In experiments on Li3BN2 (P42/mnm), the volume is 9.45 Å³/atom (diffraction). DFT-r2SCAN predicts that Li3BN2 (P21/c) has a volume of 9.3 Å³/atom.